| crystal | space group | system | observed | functional | remark | result |
|---|---|---|---|---|---|---|
| CoAl | P-3m1, #164 | on the lattice of CoFe | - | PW91 | - | net magnetization 0.00 Bohr magnetons per atom |
| Zr4VCr2N7 | C2/m | - | - | PBEsol | - | volume per atom 10.6 Å^3/atom |
| Mn2NiCuSb2 | R3m | - | - | RPBE | doubtful: it includes the strain energy of another functional's geometry | formation energy per atom -0.08 eV/atom |
| MnFeNi$_2$ | Pmmm, #47 | - | - | MEAM (force field) | - | Voigt–Reuss–Hill shear modulus 69.28 GPa; VRH Young's modulus 183.4 GPa; Poisson's ratio ν$_H$ in the Hill approximation 0.324; speed of sound (longitudinal, polycrystalline) 5.705 km s⁻¹; polycrystalline transverse sound velocity 2.913 km s⁻¹; θ$_D$ from elastic constants 429.2 K |
| WGeSi | I4mm, #107 | +2% biaxial strain in the (001) plane | - | PBE | - | (001) out-of-plane strain -0.775 % |
| InSb$_3$Se$_2$Te$_4$ | Cm, #8 | - | - | PBE+D3(BJ) | - | formation energy per atom -0.19 eV/atom |
| ZnAl$_2$O$_4$ | Fd-3m, #227 | on the lattice of ZnGa2O4 | - | HSE06@PBE | - | calculated min. direct gap 4.797 eV |
| AlGaSb2 | P-4m2 | - | - | PBE+D4 | - | volume per atom 29.1 Å^3/atom |
| Ge$_3$CO$_8$ | C2, #5 | - | - | LDA | doubtful: it includes the strain energy of another functional's geometry | formation energy per atom -1.70 eV/atom |
| CrCdSTe | P3m1, #156 | +0.5% uniaxial strain along [1-100] | - | PBEsol | - | density of electronic states g(E) within roughly 0.2 eV on either side of the Fermi level 0.554 states/eV per atom; average electron speed at the Fermi level 3.475 10⁵ m/s; spin polarisation near the Fermi level 2.06 %; largest on-site spin moment 3.188 μ_B; strain energy per atom 0.054 meV atom⁻¹; stress along the uniaxial loading direction (positive for tension) 0.247 GPa |
| ordered Ga$_{0.5}$In$_{0.5}$Sb | C2/m, #12 | - | - | PBE | without LO-TO splitting | top zone-centre optical mode 131 cm⁻¹ |
| TaNb3O8 | Cmmm | +1% uniaxial strain along [001], other dimensions held | - | PBEsol | - | ⟨d$_{NN}$⟩ 2.019 Å; shortest Nb nearest-neighbour distance 2.010 Å; longest Nb bond length in the first coordination shell 2.084 Å |
| BiI$_3$ | - | atomically thin sheet | - | optB88-vdW | - | VBM depth below vacuum 6.83 eV |
| AlPS2Te2 | C2 | +1.5% biaxial strain in the (001) plane | - | PBE+D3(BJ) | - | lattice parameter along the a axis 8.499 Å; lattice parameter c 5.988 Å; volumetric mass density 3.631 g/cm^3; ⟨d$_{NN}$⟩ 2.248 Å; shortest Te nearest-neighbour distance 2.469 Å; longest Te bond length in the first coordination shell 2.610 Å |
| Hf$_2$Nb | P-3m1, #164 | - | - | PBE | - | volume per atom 21.3 Å^3/atom |
| CuPt-ordered Ga$_{0.5}$Al$_{0.5}$As | - | - | - | PBE0@PBE | doubtful: differences from other cells or methods may come from unequal k-meshes, smearings or other settings | calculated energy gap 2.01 eV |
| HgZnS2 | P3m1 | - | - | Stillinger-Weber (force field) | without LO-TO splitting | top zone-centre optical mode 451 cm⁻¹ |
| RbBe$_2$BO$_3$F$_2$ | R32, #155 | - | size of the birefringence = 0.08 (single crystal, at 200 nm) | PBEsol | - | lowest Γ-point phonon frequency excluding acoustic modes (imaginary reported as negative) 72.64 cm⁻¹; mean high-frequency relative permittivity 2.250; directionally averaged long-wavelength refractive index 1.500; extraordinary minus ordinary refractive index -0.081 |
| In$_2$GaAl$_2$Sb$_5$ | Cm, #8 | - | - | SCAN | - | hole eff. mass (directional harmonic avg.) 0.079 m_e |
| CSi$_3$O$_8$ | Fmm2, #42 | - | - | PBE | - | volume per atom 15.9 Å^3/atom |
| CuTaS$_3$ | Pnma, #62 | -1.5% uniaxial strain along [001] | CuTaS3 (Pnma): optical gap = 1.0 eV (roughly, at an unstated temperature, by diffuse reflectance, on a powder) | optB88-vdW | - | calculated min. direct gap 0.432 eV |
| Sn2GeSiO8 | I-4 | - | - | PBE | doubtful | hole eff. mass (directional harmonic avg.) 7.157 m_e |
| La$_2$HfN$_2$S$_2$ | P-6m2, #187 | - | - | r2SCAN | - | volume per atom 20.2 Å^3/atom |
| MoN | P63/mmc | - | MoN (phase not stated): formation enthalpy = -70 kJ/mol, or -0.363 eV/atom | PBE | doubtful: it includes the strain energy of another functional's geometry | formation energy per atom -0.41 eV/atom |
| Zn3TlPAs2 | P-6m2 | +0.5% biaxial strain in the (0001) plane | - | PBEsol | - | calculated energy gap 0.00 eV |
| Ti$_2$MoN$_3$ | P-3m1, #164 | - | - | WC | - | volume per atom 9.6 Å^3/atom |
| Pt2ZnSn | F-43m | at 4 GPa | - | PET-OMAD-S (machine-learned potential) | - | lowest Γ-point phonon frequency excluding acoustic modes (imaginary reported as negative) 104.0 cm⁻¹ |
| NiAs-type PtSn | - | +1% uniaxial strain along [1-100] | unstrained PtSn (NiAs type, P63/mmc): a = 4.1, c = 5.42 Å; unstrained PtSn (niggliite, nickeline group, P63/mmc): density = 13.18 g/cm³ | PBEsol | - | lattice parameter along the a axis 4.149 Å; lattice parameter c 5.436 Å; volumetric mass density 12.97 g/cm^3; ⟨d$_{NN}$⟩ 2.731 Å; shortest Sn nearest-neighbour distance 2.744 Å; longest Sn bond length in the first coordination shell 2.746 Å |
| ZrSn$_2$PtSe$_8$ | C2/m, #12 | - | - | MACE-MPA-0 (machine-learned potential) | - | formation energy per atom -0.56 eV/atom |
| TiSnS3Se | P3m1 | - | - | PET-OMAD-S (machine-learned potential) | doubtful: it includes the strain energy of another functional's geometry | formation energy per atom -0.63 eV/atom |
| HfWTi$_2$O$_8$ | Cm, #8 | - | - | MACE-MPA-0 (machine-learned potential) | - | lowest Γ-point phonon frequency excluding acoustic modes (imaginary reported as negative) 72.96 cm⁻¹ |
| Ti$_3$Mo$_3$Al$_2$C$_4$ | P3m1, #156 | - | - | PBEsol | - | density of electronic states g(E) within roughly 0.4 eV on either side of the Fermi level 0.419 states/eV per atom |